When β-tin Ge [I4_1/amd, No. 141] is calculated with r²SCAN, the volume is 18.7 Å³ per atom. In the lab, Ge (Fd-3m) shows a volume of 22.63 Å³/atom (diffraction). We ran r²SCAN on GdTiTaO6 [P312, No. 149] and found that its volume is 12.7 Å³ per atom. When CsZn4P3 [R-3m, No. 166] is calculated with r²SCAN+rVV10, the volume is 21.0 Å³ per atom. Measurements on CsZn4P3 (P4/mmm) find a volume of 21.56 Å³/atom (200 K, diffraction). We ran r²SCAN on Sr3Co2O5I2 [C2/m, No. 12] and found that its volume is 18.8 Å³ per atom. We ran r²SCAN+U on Ba2VO2(PO4) [Cmcm, No. 63] and found that its volume is 14.8 Å³ per atom. We ran r²SCAN on Y2NiOs3 [P63/mmc] and found that its volume is 17.3 Å³ per atom. We ran PBE on K4PdSn4 [C2/c, No. 15] and found that its volume is 36.4 Å³ per atom. When Mg4Co2GeO8 [P4/nmm] is calculated with r²SCAN+U, the volume is 10.0 Å³ per atom. We ran r²SCANh on BeTiN2 [P63mc] and found that its volume is 8.8 Å³ per atom. When CaBeSiS4 [I-4] is calculated with PBE, the volume is 21.2 Å³ per atom. When chalcopyrite TlAgTe2 is calculated with r²SCAN+rVV10, the volume is 34.5 Å³ per atom. Experiment gives TlAgTe2 (I-4m2) a volume of 29.23 Å³/atom (diffraction). When KMn4AsS3 [Cmmm, No. 65] is calculated with r²SCAN, the volume is 22.2 Å³ per atom. We ran r²SCAN+rVV10 on Cs2HgPdCl6 [I4/mmm, No. 139] and found that its volume is 28.9 Å³ per atom. As measured, Cs2HgPdCl6 (I4/mmm) has a volume of 30.03 Å³/atom (diffraction). When SrMgSn [F-43m, No. 216] is calculated with r²SCAN, the volume is 33.7 Å³ per atom. When SrMgSn (Pnma) is measured, the volume is 29.35 Å³/atom (diffraction). We ran r²SCAN on NaLi2YP2 [P-3m1] and found that its volume is 17.6 Å³ per atom. We ran r²SCAN+U+rVV10 on Mn2VF6 [P4_2/mnm, No. 136] and found that its volume is 12.8 Å³ per atom. We ran r²SCAN on Rb2LiVO4 [I-4, No. 82] and found that its volume is 16.3 Å³ per atom. Experiment gives Rb2LiVO4 (Cmc21) a volume of 17.05 Å³/atom (diffraction). When Na2Ni3RuO8 [P-1] is calculated with r²SCAN+U, the volume is 11.7 Å³ per atom. When ScTi2Rh4Sb [P4/mmm, No. 123] is calculated with r²SCAN, the volume is 15.7 Å³ per atom. We ran r²SCAN+U on AgVF7 [Imma, No. 74] and found that its volume is 15.7 Å³ per atom. When Yb7Au3 [P6_3mc, No. 186] is calculated with r²SCAN, the volume is 28.4 Å³ per atom. When Yb7Au3 (P63mc) is measured, the volume is 30.34 Å³/atom (diffraction). We ran r²SCAN on KAg3O2 [Cmme] and found that its volume is 21.8 Å³ per atom. When MgCdTe2 [I-42d] is calculated with r²SCAN, the volume is 34.5 Å³ per atom. We ran r²SCAN on Zr4Pt2N [Fd-3m] and found that its volume is 17.5 Å³ per atom. We ran r²SCAN on NdPO4 [P2_1/c, No. 14] and found that its volume is 12.3 Å³ per atom. In the lab, NdPO4 (P21/c) shows a volume of 12.14 Å³/atom (diffraction). We ran r²SCAN on CuPS3 [P4_2/mnm, No. 136] and found that its volume is 21.1 Å³ per atom. When Zr3TaSe6 [P6_322, No. 182] is calculated with PBE, the volume is 22.8 Å³ per atom. We ran r²SCAN on La3Co [Pnma] and found that its volume is 29.9 Å³ per atom. We ran r²SCAN on Li3CuTe2 [I-42d] and found that its volume is 21.4 Å³ per atom. We ran HSEsol on NaAlS2 [R-3m] and found that its volume is 17.5 Å³ per atom. When SrGeO3 [R-3, No. 148] is calculated with HSE06, the volume is 12.7 Å³ per atom. In experiments on SrGeO3 (C2/c), the volume is 15.91 Å³/atom (293 K, diffraction). We ran PBE on GdPt2Si2 [P4/nmm] and found that its volume is 17.6 Å³ per atom. In experiments on it, the volume is 17.17 Å³/atom (diffraction).